Measurements on LuCuSi (P63/mmc) find a volume of 17.33 Å³/atom (diffraction). Within MACE-MPA-0 (machine-learned potential), LuCuSi (space group P63/mmc) is found to have a volume of 17.3 A^3/atom.

Experimentally, YTaO4 (M' monoclinic, P2/c) has a formation enthalpy of -2067 kJ/mol (powder, 298 K, oxide melt solution calorimetry with literature oxide enthalpies). Within DFT-HSE06, yttrium tantalate (space group No. 36) is found to have a formation energy from the elements of -3.37 eV per atom.

YPtSi2 (space group Cmcm) was studied in OFR2, where its electronic DOS in a window of about ±0.4 eV centered on the Fermi energy equals 0.317 states/eV per atom.

Within DFT (LDA), Rb2ZrI3Br3 (space group R-3m) (2 + 2 superlattice) (remark: doubtful) is found to have a harmonic mean of the directional hole effective masses of 0.582 m₀.

Ti₅V (space group No. 189) was studied in DFT (LDA) (remark: doubtful: it includes the strain energy of another functional's geometry), where its formation energy from the elements equals 0.11 eV per atom.

K₂Na₂PoTe (space group No. 99) (periodic 1/1 multilayer) was studied in PET-MAD-S 1.6 (machine-learned potential), where its formation energy from the elements equals -1.16 eV per atom.

Within SevenNet-0 (machine-learned potential), TaPd₂Ni (space group No. 139) is found to have a C44 of 54.35 GPa, a frequency of the highest optical mode at Γ in the computed cell of 185.4 cm^-1 and a Poisson's ratio (Voigt–Reuss–Hill average) of 0.405.

In the lab, CoSi2 (Fm-3m) shows a volume of 12.87 Å³/atom (diffraction). Within DFT-r2SCAN, CoSi2 (space group I4/mcm) is found to have a volume of 11.8 A^3/atom.

TaTi (space group No. 164) (periodic 4/4 multilayer) was studied in DFT-r2SCAN, where its electronic DOS in a window of about ±0.4 eV centered on the Fermi energy equals 1.272 states/eV per atom.

Within WC, Rh₃Ir (space group No. 194) (remark: doubtful: it includes the strain energy of another functional's geometry) is found to have a formation energy from the elements of 0.04 eV per atom.

In the lab, KO (Cmce) shows a formation enthalpy of -494.1 kJ/mol for K2O2 (298.15 K). potassium peroxide (space group No. 64) was studied in WC, where its formation energy from the elements equals -1.30 eV per atom.

Within TM, MgAlGaSe₄ (space group No. 16) (periodic 1/1 multilayer) is found to have a conduction-band effective mass of 0.22 m₀.